{"formula": "Ge9C", "sg": "Cm", "xc": "PBEsol", "a [Å]": 12.77, "cell parameter along the b axis [Å]": 3.864, "unit cell dimension c [Å]": 9.472, "ρ_calc [g cm⁻³]": 5.429, "mean nearest-neighbour distance [Å]": 2.279, "β angle of the conventional unit cell [degrees]": 119.4}
{"formula": "Ge4PbC3", "sg": "P3m1", "case": "using the Ge4SnC3 cell parameters", "xc": "PBE", "calculated band gap E_g [eV]": 0.00}
{"formula": "TiGa2O5", "sg": "C2/c", "case": "+1.6% [010] uniaxial strain", "xc": "optB88-vdW", "volume per atom [Å^3/atom]": 10.6}
{"formula": "Al2In3NSb4", "sg": "R3m", "xc": "PET-OMat-S (machine-learned potential)", "remark": "without LO-TO splitting", "top zone-centre optical mode [cm^-1]": 474}
{"formula": "PbBaO2", "sg": "P4/mmm", "xc": "PBE", "bulk modulus K [GPa]": 77}
{"formula": "Al2PAs", "sg": "R3m", "xc": "PBE", "min. optical phonon freq. at Γ (imag. as negative) [cm^-1]": 90.29, "⟨ε_∞⟩": 8.788, "static refractive index n(0) averaged over directions": 2.964, "optical birefringence (extraordinary minus ordinary)": 0.000}
{"formula": "Al2In3As2Sb3", "sg": "Imm2", "case": "(001)-plane biaxial strain: -2.25%, cell clamped out of plane", "xc": "PBE", "strain energy [meV/atom]": 10.78, "mean in-plane stress σ_∥ (positive = tensile) [GPa]": -2.612}
{"formula": "SnSrI2", "sg": "P-3m1", "xc": "SevenNet-l3i5 (machine-learned potential)", "ΔH_f [eV per atom]": -0.91}
{"formula": "A-type yttrium oxide", "xc": "LAK", "calculated band gap E_g [eV]": 4.77, "experiment": "Y2O3 (cubic, Ia-3): band gap = 5.6 eV"}
{"formula": "CuCoTi2", "sg": "P4/mmm", "xc": "WC", "remark": "doubtful", "largest atomic spin magnetic moment [Bohr magnetons]": 0.556}
{"formula": "zinc silicon nitride", "sg": "R3m", "xc": "LDA", "C13 [GPa]": 105.4, "C33 [GPa]": 395.2, "C44 [GPa]": 82.35, "ν_H": 0.287, "aggregate compressional wave velocity V_P [km s⁻¹]": 8.191, "aggregate shear-wave velocity V_S [km s⁻¹]": 4.474}
{"formula": "cobalt ditelluride", "sg": "P-3m1", "xc": "rev-vdW-DF2", "ρ_calc [g cm⁻³]": 7.768, "mean nearest-neighbour distance [Å]": 2.546, "a [Å]": 3.761, "unit cell dimension c [Å]": 5.483, "minimum nearest-neighbour distance for Co [Å]": 2.546, "experiment": "a = 3.78, c = 5.4 Å (CdI2 type (C6)); CoTe2 (marcasite, Pnnm): density = 8 g/cm³ (from X-ray cell)"}
{"formula": "Ge3Si", "sg": "P3m1", "xc": "PBEsol", "min. optical phonon freq. at Γ (imag. as negative) [cm^-1]": 51.76}
{"formula": "Nb2Ta2HfN5", "sg": "R-3m", "xc": "PET-OMat-S (machine-learned potential)", "remark": "without LO-TO splitting", "top zone-centre optical mode [cm^-1]": 526}
{"formula": "rhombohedral BiFeO3", "sg": "R3c", "xc": "r2SCAN", "remark": "not the ground state", "volume per atom [Å^3/atom]": 12.6, "experiment": "volume = 12.48 Å³/atom (diffraction)"}
{"formula": "HfWO4", "sg": "Cmmm", "case": "under biaxial strain of -1.2% in the (001) plane", "xc": "PBE", "longest center-to-vertex distance in the W coordination polyhedron [Å]": 2.066, "ε_⊥ (normal to the (001) plane) [%]": 1.431}
{"formula": "Cs3RbClI3", "sg": "R-3m", "xc": "PBE", "m_h* (harmonic average over directions) [m_0]": 0.792}
{"formula": "NaCl-type holmium arsenide", "xc": "PBEsol", "remark": "not the ground state", "volume per atom [Å^3/atom]": 23.5, "experiment": "volume = 24.02 Å³/atom (diffraction)"}
{"formula": "La4N2O3", "sg": "Pnnm", "xc": "r²SCAN+D3(BJ)-ATM", "remark": "without LO-TO splitting", "top zone-centre optical mode [cm^-1]": 590}
{"formula": "Ge2SSe", "sg": "Pmn21", "case": "-1.5% [100] uniaxial strain", "xc": "HSE06@PBE", "calculated smallest direct gap [eV]": 1.662, "experiment": "unstrained Ge2SSe (alloy, Pnma): smallest direct gap = 1.38 eV (polarised absorption and photoreflectance)"}
{"formula": "Si8Ge7C", "sg": "F-43m", "case": "under biaxial strain of +2% in the (001) plane", "xc": "LDA", "mean density of states in a window of roughly ±0.4 eV centred on E_F [states/eV per atom]": 0.109, "strain energy [meV/atom]": 7.666, "mean in-plane stress σ_∥ (positive = tensile) [GPa]": 3.146}
{"formula": "rhombohedral SbI3", "sg": "R-3", "case": "+2% biaxial strain in the (0001) plane", "xc": "PBE+D3(BJ)", "a [Å]": 7.535, "unit cell dimension c [Å]": 20.22, "ρ_calc [g cm⁻³]": 5.036, "mean nearest-neighbour distance [Å]": 3.019, "smallest first-neighbour distance of antimony [Å]": 3.019, "longest center-to-vertex distance in the Sb coordination polyhedron [Å]": 3.067, "experiment": "unstrained SbI3 (BiI3 type, rhombohedral, R-3): a = 7.466, c = 20.89 Å (hexagonal axes); unstrained SbI3 (hexagonal, R-3): density = 4.917 g/cm³ (290 K)"}
{"formula": "Y3Si2F", "sg": "P-4m2", "xc": "r2SCAN", "remark": "doubtful: it includes the strain energy of another functional's geometry", "ΔH_f [eV per atom]": -1.26}
{"formula": "InPO4", "sg": "P3121", "xc": "MACE-MPA-0 (machine-learned potential)", "Hill-averaged shear modulus G_H [GPa]": 14.48, "Hill Young's modulus E_H [GPa]": 35.96, "C11 [GPa]": 34.71, "C12 [GPa]": 13.18, "C13 [GPa]": 13.69, "C33 [GPa]": 67.21}